Co1 Ir1 Nb1 in P6$_{3}$/mmc by LDA (VWN) => mean density of states in a window of roughly ±0.2 eV centred on E$_{F}$ 0.793 states/eV per atom
Cu1 Ga1 Mn1 in P6$_{3}$/mmc by HSE06 => mean density of states in a window of roughly ±0.2 eV centred on E$_{F}$ 0.296 states/eV per atom, degree of spin polarisation around E$_{F}$ -20.08 %, largest on-site spin moment 4.306 Bohr magnetons
At3 Br1 N4 Ti4 in Fmm2 by r2SCAN+D3(BJ) => volumetric mass density 6.271 g/cm^3, average distance from each atom to its closest neighbor 2.280 angstrom, cell length a 7.017 angstrom, cell length b 7.878 angstrom, c lattice constant 18.34 angstrom, average distance from the Ti site to its 4 nearest neighbors 2.013 angstrom
Al1 Ga2 N3 in Imm2 by PBEsol => calculated minimum direct band gap 2.438 eV [experimental value: Al1 Ga2 N3 (alloy, P63mc): band gap = 4.09 eV (film, photoluminescence peak)]
Ba2As2O7 in Imma by SevenNet-l3i5 (machine-learned potential) => arithmetic mean of the Voigt and Reuss shear moduli 68.58 GPa, polycrystalline Young's modulus (Hill) 173.6 GPa, ν (Hill average) 0.265, longitudinal sound velocity v$_{l}$ (polycrystalline) 6.021 km s⁻¹, v$_{t}$ (polycrystal) 3.403 km s⁻¹, θ$_{D}$ from elastic constants 471.2 K
I3 K1 Sr1 in Cmcm, pressure: 2 GPa by SCAN => calculated energy gap 4.02 eV
Al1 Ga2 In1 Sb4 in P3m1 by r2SCAN => ΔE$_{f}$ -0.22 eV/atom
Ba4 O12 Pb1 Zr3 in Im$\bar{3}$m, -1.6% uniaxial strain parallel to [111] by HSE06 => lowest q = 0 optical phonon frequency ν$_{opt}$ (minus sign if imaginary) 44.02 cm⁻¹